Computed values

Crystal & Space group & Functional & Atomic volume [A^3/atom] & experiment \\
\hline
SSe₂Zr₂ & C2/c & r2SCAN & 22.4 & - \\
CsCoNp2S4 & Cmcm & r2SCAN & 25.3 & - \\
As₆Ca₃Pm₂U & C2/m & r2SCAN+rVV10 & 25.9 & - \\
Laves phase Bi₂Rb & - & r2SCAN+rVV10 & 36.3 & - \\
AmClO₃Ti & C2/m & r2SCAN & 15.7 & - \\
AuAlS2 & C2/c & r2SCAN & 19.0 & - \\
C₅H₄ClNO & Fdd2 & r2SCAN+rVV10 & 10.9 & volume 11.32 Å³/atom (100 K, diffraction) \\
C₁₂H₁₃BN₈ & P2₁ & r2SCAN+rVV10 & 9.3 & - \\
Cs₃Hg₂RbSn₂ & Pm & r2SCAN & 45.5 & - \\
Ga₅In₂ & C2/m & r2SCAN & 21.1 & - \\
Pa2ZnSi3 & P-6m2 & r2SCAN & 18.9 & - \\
Fe₅IrTi₆ & Cmmm & r2SCAN & 13.4 & - \\
Ga₂IrMg & P2₁/c & r2SCAN & 16.5 & - \\
C₇H₅ClN₂O₂ & P1̄ & r2SCAN+rVV10 & 11.1 & volume 12.06 Å³/atom (298 K, diffraction) \\
RbHS3 & P21 & r2SCAN+rVV10 & 24.1 & - \\
Br₂O₄Sr₃Te & Amm2 & r2SCAN & 21.4 & - \\